Pt5GaP [P4/mmm] | PBE | cell volume per atom: 15 Å³ per atom
cubic BaZrO3 [Pm-3m] | PBEsol | calculated smallest direct gap: 3.350 eV [experimental value: smallest direct gap 5.3 eV (cubic perovskite, Γ-Γ)]
AuSn₃ [I4/mmm] | LDA | electronic DOS in a window of about ±0.2 eV centered on the Fermi energy: 0.458 states/eV per atom
chalcopyrite CdSiAs2 [I-42d] | PBEsol+D3(BJ) | hole effective mass (harmonic mean over directions): 0.103 mₑ
scheelite-type NaReO₄ | PBEsol | hole effective mass (harmonic mean over directions): 3.056 mₑ
SrCdZnAs₂ [P3m1], (0001)-plane biaxial strain: +3%, cell clamped out of plane | PBEsol | strain energy Es: 16.79 meV/atom | average in-plane normal stress (+ tensile, − compressive): 3.493 GPa
fcc Ir [Fm3̄m] | PBEsol | electronic DOS in a window of about ±0.2 eV centered on the Fermi energy: 0.941 states/eV per atom | average vF: 7.737 10⁵ m/s
InAuAl₂P₄ [Pmm2] | PET-OMAD-S (machine-learned potential) | ΔEf: -0.2 eV per atom
AlZrCN [P4/mmm] | PBE | calculated band gap Eg: 0.0 eV
CoPd [R-3m], -1.5% biaxial strain in the (10-10) plane | PBEsol | lattice parameter a: 2.664 Å | c-axis length: 12.49 Å | density: 10.89 g/cm³ | ⟨dNN⟩: 2.581 Å | shortest Co–neighbor distance in the first coordination shell: 2.581 Å | longest Co bond length in the first coordination shell: 2.664 Å
CuCr₂S₂Te₂ [Cm], (100)-plane biaxial strain: -2.25%, cell clamped out of plane | MACE-MPA-0 (machine-learned potential) | strain energy Es: 10.04 meV/atom | average in-plane normal stress (+ tensile, − compressive): -3.554 GPa
Sr₂TiNbO₆ [P4/mmm], biaxial ε∥ = +1%, (001) plane | SevenNet-0 (machine-learned potential) | strain energy Es: 2.534 meV/atom | average in-plane normal stress (+ tensile, − compressive): 3.046 GPa
CuF2 [P42/mnm] | PBE | net magnetization: 0.0 Bohr magnetons per atom
Hf₅CuSn₃ [P6₃/mcm] | PET-MAD-S 1.6 (machine-learned potential) | cell volume per atom: 20 Å³ per atom
SrGa₂ [P6/mmm] | r²SCAN | cell volume per atom: 26 Å³ per atom
wurtzite MgO [P6₃mc], biaxial ε∥ = +1%, (112̄0) plane | PBEsol | strain perpendicular to the (112̄0) plane: -1.016 %
FeCoPdNi [P4mm] | r²SCAN | electronic DOS in a window of about ±0.2 eV centered on the Fermi energy: 0.796 states/eV per atom | spin polarisation of the electronic states near the Fermi level: -67.89 % | maximum spin magnetic moment on a single atom: 3.032 μ_B
1T-HfSe₂ | rVV10 | incompressibility: 36 GPa
CuFe [P-6m2], -2% biaxial strain in the (10-10) plane | PBEsol | calculated band gap Eg: 0.0 eV
MnFeNi [P3m1], under uniaxial strain of -0.75% in the [0001] direction | PBEsol | cell volume per atom: 10 Å³ per atom
ordered Cd₀.₂₅Hg₀.₂₅Zn₀.₅S [P3m1] | PBE (remark: doubtful) | relative permittivity εr (electronic contribution, averaged over directions): 7.180 | long-wavelength index of refraction (isotropic average): 2.679
CuInW₂O₈ [C2/c], biaxial ε∥ = -1%, (001) plane | AM05 | cell volume per atom: 11 Å³ per atom [experimental value: unstrained CuInW2O8 (C2/c): volume 11.68 Å³/atom (diffraction)]
LuH₃O₃ [P6₃], biaxial ε∥ = +3%, (112̄0) plane | PBEsol | hole effective mass (harmonic mean over directions): 1.063 mₑ | strain energy Es: 6.650 meV/atom | average in-plane normal stress (+ tensile, − compressive): 4.776 GPa
Ga₂ZnSnO₆ [P6̄m2] | MACE-MPA-0 (machine-learned potential) | cell volume per atom: 12 Å³ per atom